Simulation summary

orthorhombic Fe-Co-Pt compound FeCoPt2 (Pmmm) | SevenNet-l3i5 (machine-learned potential) | mean atomic volume 13.3 Å3/atom
tetragonal Na2GeMoN4 (I-4) | GGA-PBEsol | mean atomic volume 14.2 Å3/atom
trigonal aluminum ruthenium molybdenum nitride (AlRu2MoN4) (P3m1) | r²SCAN | mean atomic volume 10.4 Å3/atom
trigonal InGa3N2As2 (P3m1) | GGA-PBEsol | mean atomic volume 17.8 Å3/atom
orthorhombic palladium silver selenide (PdAg2Se) (Cmcm), -1.5% biaxial strain in the (001) plane | PET-OMAD-S (machine-learned potential) | mean atomic volume 17.5 Å3/atom
Zr2CoPtCu2In2 (P-4m2) | MACE-MPA-0 (machine-learned potential) | mean atomic volume 16.9 Å3/atom
monoclinic HfTi3Si2Ge2 (Pm) | r²SCAN | mean atomic volume 15.9 Å3/atom
rhombohedral chromium aluminum molybdenum carbide (CrAl2Mo2C5) (R3m) | SevenNet-0 (machine-learned potential) | mean atomic volume 10.0 Å3/atom
tetragonal MgCu2SiSe4 (I-42m) | r²SCAN | mean atomic volume 21.9 Å3/atom; vs experiment: MgCu2SiSe4 (Pmn21): volume 21.98 Å³/atom (293 K, diffraction)
monoclinic iridium platinum palladium silicide (IrPt2PdSi4) (Pm) | PET-OMAD-S (machine-learned potential) | mean atomic volume 14.6 Å3/atom
monoclinic Ga2SnGeO7 (Cm) | MACE-MPA-0 (machine-learned potential) | mean atomic volume 12.6 Å3/atom
TaAg3 (Pm-3m) | SevenNet-0 (machine-learned potential) | mean atomic volume 18.0 Å3/atom
KLaSn2O6 (P4/mmm) | r²SCAN | mean atomic volume 13.4 Å3/atom
orthorhombic Ta-Ni compound TaNi3 (Pmmn), -0.5% biaxial strain in the (001) plane | EAM (force field) | mean atomic volume 11.9 Å3/atom; vs experiment: unstrained TaNi3 (Pmmn): volume 12.22 Å³/atom (diffraction)
trigonal Sn3S5Te (P3m1) | rev-vdW-DF2 | mean atomic volume 24.4 Å3/atom
orthorhombic calcium magnesium nickel selenide (CaMg2NiSe4) (Fmmm) | r²SCAN | mean atomic volume 21.0 Å3/atom
trigonal barium strontium magnesium hydride (BaSrMgH6) (P3m1) | LDA | mean atomic volume 12.3 Å3/atom
orthorhombic Ca-In compound Ca2In (Cmcm), at 4.5 GPa | r²SCAN (remark: doubtful: the cell's symmetry or starting geometry may have kept it from a lower structure) | mean atomic volume 28.8 Å3/atom; vs experiment: Ca2In (Pnma) at ambient pressure: volume 32.53 Å³/atom (diffraction)
tetragonal Fe-Sn compound FeSn4 (P4/mcc) | WC | mean atomic volume 22.3 Å3/atom
monoclinic Zr-Ti-Cu-Ag compound Zr4Ti4CuAg3 (Cm), +1.5% biaxial strain in the (010) plane | GGA-PBEsol | mean atomic volume 18.3 Å3/atom
tetragonal In4SnSb2Se (I-42m) | HSE | mean atomic volume 34.0 Å3/atom
tetragonal sodium cadmium indium sulfide (NaCd2InS4) (I-42m) | HSE | mean atomic volume 26.1 Å3/atom
orthorhombic strontium iron rhodium arsenide (SrFeRhAs2) (F222), F222 order | r²SCAN | mean atomic volume 19.1 Å3/atom
trigonal barium iron niobium oxide (Ba3FeNb2O9) (P-3m1) | GGA-PBEsol | mean atomic volume 13.4 Å3/atom
tetragonal cesium sodium vanadium oxide (CsNa2VO4) (I-42m) | HSE | mean atomic volume 17.0 Å3/atom
Ni2In (Fd-3m) | mBEEF | mean atomic volume 13.5 Å3/atom; vs experiment: Ni2In (P63/mmc): volume 12.97 Å³/atom (diffraction)
trigonal Hf4SnS9Se (P3m1) | rev-vdW-DF2 | mean atomic volume 22.4 Å3/atom
cubic barium tungsten selenide (BaWSe3) (Pm-3m) | PET-OMat-S (machine-learned potential) | mean atomic volume 25.9 Å3/atom
CsYbBr3 (Pm-3m) | WC | mean atomic volume 36.4 Å3/atom
trigonal La-Cu-In compound La2Cu6In (P-3m1) | PET-MAD-S 1.6 (machine-learned potential) | mean atomic volume 18.1 Å3/atom
tetragonal zinc vanadium selenide (Zn2VSe4) (I-4) | r²SCAN | mean atomic volume 24.3 Å3/atom
Ca4Se3 (R-3m), +1.5% biaxial strain in the (11-20) plane | r²SCAN | mean atomic volume 29.8 Å3/atom